First-principles data

At the HSE06 level, Cd1 H12 Mg3 Na4 [#2] shows a computed electronic band gap of 3.24 eV.
At the HSE06 level, Be1 Cd1 Te2 [#33] shows a computed electronic band gap of 2.73 eV.
At the HSE06 level, NaAgGa2O4 [Pc] shows a computed electronic band gap of 2.60 eV.
According to HSE06, ZnMoO4 [P2/c] has a computed electronic band gap of 3.54 eV. Experimentally, ZnMoO4 (P2/c) has a band gap of 3.17 eV (powder, diffuse reflectance).
At the HSE06 level, N4 Zr3 [#214] shows a computed electronic band gap of 1.15 eV. In experiments on N4 Zr3 (cubic (c-N4 Zr3), I-43d), the band gap is 1.6 eV.
According to r2SCANh, Mg11 S8 Se4 Tl1 [#1] has a computed electronic band gap of 0.92 eV.
According to HSE06, Cs1 La2 P1 S2 [#164] has a computed electronic band gap of 1.72 eV.
According to HSE06, K4 O5 W1 [#79] has a computed electronic band gap of 4.93 eV.
At the PBEsol level, Zr4Ru7Si2Sb2 [Cmm2] shows a computed electronic band gap of 0.00 eV.
At the G0W0 with spin-orbit coupling level, CaPbS2 [P4/mmm] shows a computed electronic band gap of 0.58 eV.
At the r2SCANh level, Ag7HgMnGa7O8S8 [P1] shows a computed electronic band gap of 1.86 eV.
According to HSE06, CaTe [P63/mmc] has a computed electronic band gap of 2.76 eV. Experiment gives CaTe (Fm-3m) an optical gap of 4.1 eV.
According to r2SCAN+rVV10, Al1 Ga1 Te2 [#8] has a computed electronic band gap of 1.66 eV.
According to r2SCAN+rVV10, Ca1 Ga1 N1 [#129] has a computed electronic band gap of 0.00 eV.
At the HSE06 level, Al1 As2 Ga1 [#186] shows a computed electronic band gap of 1.61 eV.
According to an optimally tuned hybrid with spin-orbit coupling, Ge1 N2 Sr1 [#19] has a computed electronic band gap of 4.35 eV.
At the HSE06 level, Na1 O6 Pa1 Sr1 Zr1 [#2] shows a computed electronic band gap of 5.31 eV.
According to HSE06, Al2 In1 P3 [#9] has a computed electronic band gap of 2.32 eV.
At the HSE06 level, Ba4 Sn1 Te5 [#79] shows a computed electronic band gap of 2.34 eV.
According to r2SCAN+rVV10, Ge1 Os1 Se1 [#14] has a computed electronic band gap of 0.73 eV.
According to r²SCAN, In2 P3 S6 Zr6 [#12] has a computed electronic band gap of 0.00 eV.
At the HSE06 level, NbS2 [P-62c] shows a computed electronic band gap of 0.00 eV. Experiment gives NbS2 (P63/mmc) a band gap of 0 eV (a metal, no gap).
According to HSE06, Ge1 Hf3 N1 [#63] has a computed electronic band gap of 0.00 eV.
At the r²SCAN level, MoCrAl3Si [Pc] shows a computed electronic band gap of 0.00 eV.
At the r²SCAN level, O1 V3 [#129] shows a computed electronic band gap of 0.00 eV.
According to r2SCAN+rVV10, Ba2 Bi3 La2 [#166] (remark: without spin-orbit coupling) has a computed electronic band gap of 0.10 eV.
According to HSE06, spinel ZnGa2O4 [#227] has a computed electronic band gap of 4.40 eV.
At the HSE06 level, Al2 Cu1 Li1 S4 [#115] shows a computed electronic band gap of 3.09 eV.
At the HSE06 level, Ba3 F12 Y2 [#127] shows a computed electronic band gap of 9.40 eV.
According to r²SCAN, Co1 Ga1 Th1 [#12] has a computed electronic band gap of 0.00 eV.
At the r2SCAN+rVV10 level, C3 Sr2 [#12] shows a computed electronic band gap of 1.16 eV.
At the HSE06 level, Ir8 K15 O30 Sc7 [#12] shows a computed electronic band gap of 3.68 eV.